LDA gives ordered Mg₀.₂₅Cd₀.₃₇₅Zn₀.₃₇₅O [P3m1, No. 156] (+2.4% uniaxial strain parallel to [0001]) a directional harmonic mean hole mass ⟨1/mh*⟩⁻¹ of 0.614 m_0, an E_strain of 2.688 meV per atom and an axial stress under uniaxial loading (tensile positive) of 2.901 GPa. SevenNet-l3i5 (machine-learned potential) predicts that Bi₂O₆SrTi [R32, No. 155] has a lowest Γ-point phonon frequency excluding acoustic modes (imaginary reported as negative) of -261.0 cm⁻¹. PBE gives buetschliite (C₂CaK₂O₆) (-1% (0001) biaxial strain) a lowest Γ-point phonon frequency excluding acoustic modes (imaginary reported as negative) of 56.60 cm⁻¹, a mean electronic dielectric constant ε∞ of 2.523, a directionally averaged long-wavelength refractive index of 1.589 and a refractive index difference ne − no of -0.173. In experiments on unstrained C2CaK2O6 (R-3m), the refractive index is 1.605 (at 589 nm, in the basal plane). PBEsol gives a sheet of PtS₂Se₄Sn₂ (+1.6% in-plane biaxial strain) an avg. NN distance rNN of 2.538 Å, an out-of-plane distance between the outermost atoms of 3.158 Å, a shortest Sn–neighbor distance in the first coordination shell of 2.573 Å and a maximum first-shell bond length around tin of 2.716 Å. PBE gives AuIrMo₆ [Pm3̄, No. 200] a volume per atom of 16 Å³ per atom. r2SCAN predicts that Hf₃NbO₈ [P4̄m2, No. 115] (+1.6% (110) biaxial strain) has a volume per atom of 11 Å³ per atom. PBE predicts that KBBF (BBe₂F₂KO₃) (remark: without LO-TO splitting) has a top zone-centre optical mode of 1273 cm⁻¹. rev-vdW-DF2 predicts that ordered W₀.₅Mo₀.₅Te₂ [P6̄m2, No. 187] has a volume per atom of 25 Å³ per atom. PBE+D3(BJ) predicts that S₂Se₂VW [P3m1, No. 156] (-2% (0001) biaxial strain) has a perpendicular strain ε⊥ along the (0001) normal of 0.773 %. RPBE gives Cs2AgLaCl6 [Fm-3m] a heat of formation of -2.1 eV per atom. PBE predicts that β-NiZn [Pm3̄m, No. 221] (-3.6% uniaxial strain parallel to [001]) (remark: doubtful) has an average transverse strain of 1.832 %. MACE-MPA-0 (machine-learned potential) predicts that NbO₆SnSr₂ [P4/mmm, No. 123] has a volume per atom of 14 Å³ per atom.